Simulation summary

When Al3B2P3As2 (R3m) (+0.75% biaxial strain in the (0001) plane) is calculated with OFR2, the volume per atom is 18 Å³/atom.

We ran PBEsol on MoIr₃ (Pm3̄m) and found that its volume per atom is 14 Å³/atom. When MoIr3 (P63/mmc) is measured, the volume is 14.29 Å³/atom (diffraction).

We ran r2SCAN on YScB₄ (Pmma) ((2,2) superlattice) and found that its volume per atom is 11 Å³/atom.

We ran PET-MAD-S 1.6 (machine-learned potential) on Cu₃Si (P4/mmm) and found that its volume per atom is 12 Å³/atom.

We ran vdW-DF-cx on Na₂Ag₂Br₃I (P4/mmm) and found that its volume per atom is 26 Å³/atom.

When HgN₂ (C2/m) is calculated with r2SCAN (remark: doubtful: two programs disagree under PBEsol), the volume per atom is 26 Å³/atom.

When KTlO₂ (P3̄m1) is calculated with LDA, the volume per atom is 15 Å³/atom.

We ran rev-vdW-DF2 on In3S2 (R-3m) and found that its volume per atom is 25 Å³/atom.

When Mg₄SeTe₃ (I4̄2m) (+0.8% (001) biaxial strain) is calculated with LDA, the volume per atom is 30 Å³/atom.

We ran EAM (force field) on Pt₂AgAu (P2/m) (+1% (001) biaxial strain) and found that its volume per atom is 16 Å³/atom.

When Pt₇Ni (Fm3̄m) (-1% (001) biaxial strain) is calculated with r²SCAN+rVV10, the volume per atom is 15 Å³/atom.

When CoPt₂Ni (P4/mmm) is calculated with HSE06 (remark: doubtful), the volume per atom is 14 Å³/atom.